DFT results

Q: What does DD-PBE0 give for GaNbO4 (C2/m) (-0.75% biaxial strain in the (001) plane)?
A: The calculated lowest direct bandgap is 6.111 eV.

Task: estimate the r2SCAN result for MgZnTe₂ (P4̄m2) (-2.4% uniaxial strain along [001]).
Answer: calculated lowest direct bandgap 2.029 eV

Task: estimate the HISS result for HgZn3Se3Te (P3m1).
Answer: calculated lowest direct bandgap 0.653 eV and directionally averaged hole effective mass (harmonic mean) 0.263 m₀

Task: estimate the r2SCAN+D3(BJ) result for Al3GaO4 (P1) (+1.2% uniaxial strain along [001]).
Answer: calculated lowest direct bandgap 3.103 eV

Q: What does rev-vdW-DF2 give for AsSb₃Se₄Te₂ (Pm) (remark: doubtful: the gap is so narrow that the bands may be crossed or inverted)?
A: The calculated lowest direct bandgap is 0.106 eV.

Q: What does HSE06 give for Cs₂ThSnS₄ (P2/m)?
A: The calculated lowest direct bandgap is 2.283 eV.

Task: estimate the MS2 result for B20 RuGe (P213) (+1% uniaxial strain along [110], other dimensions held).
Answer: calculated lowest direct bandgap 0.296 eV
Experiment gives unstrained RuGe (B20 cubic, P213) a band gap of 0.15 eV (ceramic, electrical resistivity).

Task: estimate the HSE06 result for In3Al2GaN6 (C2/m).
Answer: calculated lowest direct bandgap 2.593 eV and directionally averaged hole effective mass (harmonic mean) 0.550 m₀

Task: estimate the r2SCANh result for NaBeSb (P4/nmm) (on the lattice of NaBeAs).
Answer: calculated lowest direct bandgap 1.391 eV

Task: estimate the TASK result for SnSi₇ (P4̄m2) (+1% biaxial strain in the (001) plane, other dimensions held).
Answer: calculated lowest direct bandgap 0.778 eV

Q: What does DD-r2SCANH give for Ca₄AsSe₂Cl (I4/mmm)?
A: The calculated lowest direct bandgap is 2.724 eV.

Q: What does r2SCAN give for GeSi₃ (Pmma) (+2% uniaxial strain along [100], other dimensions held)?
A: The calculated lowest direct bandgap is 0.596 eV.

Task: estimate the HSE06 result for WMnFeAl (F4̄3m) (+2% biaxial strain in the (001) plane, other dimensions held) (remark: doubtful).
Answer: calculated lowest direct bandgap 0.533 eV

Q: What does r2SCAN give for Sr₃SnS₄ (Pmm2) (at 6 GPa)?
A: The calculated lowest direct bandgap is 0.639 eV.

Task: estimate the HSE06 result for Ga₂O₃ (Pbcn) (+0.5% biaxial strain in the (010) plane).
Answer: calculated lowest direct bandgap 4.441 eV, strain-induced change in total energy 0.621 meV/atom and mean in-plane stress (negative in compression) 2.113 GPa
Measurements on unstrained Ga2O3 (β, C2/m) find a smallest direct gap of 4.9 eV (ARPES).

Q: What does HSE06 give for In6AsSb5 (Pmm2) (on the lattice of Ga6AsSb5)?
A: The calculated lowest direct bandgap is 1.091 eV.

Task: estimate the GW (G₀W₀@r2SCAN) result for wurtzite ZnTe (-1.2% biaxial strain in the (0001) plane).
Answer: calculated lowest direct bandgap 2.504 eV
As measured, ZnTe (P63mc) has a band gap of 2.3 eV (nanostructure, micro-photoluminescence of single nanowires at room temperature).

Task: estimate the MS2 result for GaAlAsSb (P3m1) (at 8 GPa).
Answer: calculated lowest direct bandgap 0.919 eV

Q: What does HSE06 give for BaAu₂P₄ (Fddd)?
A: The calculated lowest direct bandgap is 1.156 eV.

Task: estimate the HISS result for MgCdZnTe₃ (R3m).
Answer: calculated lowest direct bandgap 2.289 eV

Task: estimate the HSE06+D3 result for PtN₂O₂ (R3̄m) (+4.5% biaxial strain in the (0001) plane).
Answer: calculated lowest direct bandgap 3.428 eV, strain-induced change in total energy 44.00 meV/atom and mean in-plane stress (negative in compression) 11.08 GPa

Task: estimate the HSE06 result for BeScAlSe4 (I-4) (on the lattice of BeGaAlSe4).
Answer: calculated lowest direct bandgap 3.193 eV

Q: What does HSE03 give for rock-salt ZnO (Fm-3m) (+3.6% shear strain between [110] and [001])?
A: The calculated lowest direct bandgap is 3.475 eV.
Experimentally, unstrained ZnO (P63mc) has a band gap of 3.35 eV (300 K).

Q: What does LDA give for Cd₃HgTe₄ (Pm) (remark: doubtful: the gap is so narrow that the bands may be crossed or inverted)?
A: The calculated lowest direct bandgap is 0.077 eV.
Experiment gives Cd0.75Hg0.25Te (alloy, F-43m) an optical gap of 1.03 eV (film, electrodeposited, annealed at 300 C, optical absorption).